| Crystal | Symmetry | Case | experimental value | Method | Mean atomic volume [Å³ per atom] |
|---|---|---|---|---|---|
| copper titanium nitride (Cu2TiN2) | #164 | - | - | LDA | 9.6 |
| IrCu4Al5 intermetallic | #123 | - | - | HSE06 | 13.3 |
| LuCoAl2 intermetallic | #63 | - | - | PBEsol | 16.4 |
| Al6N5As | #146 | - | - | r2SCAN | 12.0 |
| Nb3In intermetallic | #123 | - | Nb3In (Pm-3n): volume 18.64 Å³/atom (diffraction) | HISS | 18.6 |
| Sr4Ag3Ga intermetallic | #25 | - | - | PET-MAD-S 1.6 (machine-learned potential) | 31.5 |
| hafnium titanium copper silicide (HfTi2Cu4Si4) | #44 | +0.5% biaxial strain in the (010) plane | - | PBEsol | 13.8 |
| Pt3SSe5 | #157 | - | - | vdW-DF2 | 24.1 |
| Ta4InSnC2 | P-6m2 | - | - | PBEsol | 15.3 |
| CuSc5Se6S2 | #160 | -1% biaxial strain in the (0001) plane | - | HSE06 | 23.3 |
| Pd7Cd intermetallic | #225 | -1.2% biaxial strain in the (110) plane | - | r2SCAN | 15.2 |
| SnGe2C3Si2 | #1 | -1.2% biaxial strain in the (001) plane | - | PBEsol | 14.1 |